{"compound": "WMoRu3Co3", "space_group": "P-6m2, hexagonal", "system": "substitutional Fe impurity at the Ru site, on 1 of 9 sublattice sites", "method": "r²SCAN", "average DOS within approximately ±0.4 eV of the Fermi level [states/eV per atom]": 0.838}
{"compound": "Co2Sn3", "space_group": "P6_3/mmc, hexagonal", "method": "GGA-PBEsol", "V/N [Å³/atom]": 18.0}
{"compound": "PtAu2", "space_group": "P-3m1", "system": "(11-20) surface, 4.3 Å film", "method": "vdW-DF2", "E_vac − EF [eV]": 5.11}
{"compound": "BaPdGe", "space_group": "P2_13, cubic", "method": "r²SCAN", "ΔEf [eV atom⁻¹]": -0.83}
{"compound": "Cu2ZnSiSe4", "space_group": "Pmn2_1, orthorhombic", "system": "substitutional Ga impurity at the Zn site, on 1 of 4 sublattice sites", "method": "HSE06", "calculated widest band gap in the vicinity of the Fermi level [eV]": 1.014, "calculated energy gap between occupied and unoccupied states [eV]": 0.000, "experimental value": "undoped Cu2ZnSiSe4 (orthorhombic, wurtzite-derived, Pmn21): band gap 2.2 eV"}
{"compound": "Hf4Ru5Sn", "space_group": "P4/mmm, tetragonal", "method": "r²SCAN", "a-axis lattice constant [angstrom]": 3.234, "c-axis lattice parameter [angstrom]": 16.02, "ρ [g/cc]": 13.27, "⟨dNN⟩ [angstrom]": 2.788, "closest atom–atom distance [angstrom]": 2.778}
{"compound": "Mg2HgZn2Se5", "space_group": "I-4m2, tetragonal", "method": "GGA-PBEsol", "Debye temperature from elastic constants [K]": 219.3}
{"compound": "Ca4LaY3Te8", "space_group": "R-3m, rhombohedral", "system": "substitutional Se impurity at the Te site (next to 3 Ca, 1 La and 2 Y), on 1 of 16 sublattice sites", "method": "GGA-PBEsol", "energy of substitution [eV]": -0.71}
{"compound": "Ag2TlAsS4", "space_group": "I222", "system": "(010) surface, 10.1 Å film", "method": "HISS", "remark": "doubtful: it includes the strain energy of another functional's geometry", "surface energy σ [J/m²]": 0.15}
{"compound": "Ta2Fe3Co", "system": "(10-10) slab, ca. 12 Å thick, in the ordered crystal's own setting, outermost Fe sites occupied by Mo", "method": "HSE06", "calculated band gap [eV]": 0.00}
{"compound": "CoNi", "system": "(001) slab, thickness ≈ 8 Å, indexed as {10-11} in the underlying hexagonal cell, Mn substituted for the outermost Co", "method": "GGA-PBEsol", "⟨dNN⟩ [angstrom]": 2.425, "vertical height h between the lowest and highest atoms [angstrom]": 5.923, "first-neighbor distance from a substitutional site to the film's host atoms [angstrom]": 2.421}
{"compound": "Ga2Te5", "space_group": "I4/m, tetragonal", "system": "substitutional Nb impurity at the Ga site, Nb doping level: 6.25%", "method": "DD-r2SCANH", "calculated widest band gap in the vicinity of the Fermi level [eV]": 1.101, "calculated energy gap between occupied and unoccupied states [eV]": 1.101, "net spin magnetization integrated over the cell [μ_B]": 2, "maximum site-projected spin moment [μ_B]": 1.426, "experimental value": "Ga2Te5 (I4/m): smallest direct gap 1.36 eV (film, optical absorption corrected for scattering)"}